Formula, Space group, System, Functional, Remark, Result, experimental value
MnS2, No. 2, "atomically thin sheet, 2 monolayers", r2SCAN+rVV10, doubtful, ionization potential 5.86 eV, -
Sn3GeO8, No. 71, "neutral V_Sn defect (site 2 of 2), simulation box of 24 atoms", HSE, -, computed gap between filled and empty levels 0.248 eV; net spin moment of the cell 4 μB; largest spin moment on one atom 0.559 μB, -
Ga3AlO6, Cm, -, HSE06+D3(BJ)-ATM, -, computed widest gap near the Fermi level 4.558 eV; computed gap between filled and empty levels 4.558 eV, "Al0.5Ga1.5O3 (alloy, monoclinic beta, C2/m): band gap 5.15 eV (film, XPS energy loss onset)"
Al2GaP2As, No. 44, "(010) face, 11.8-Å-thick slab", GGA-PBEsol, doubtful: it includes the strain energy of another functional's geometry, surface energy 1.01 J/m2, -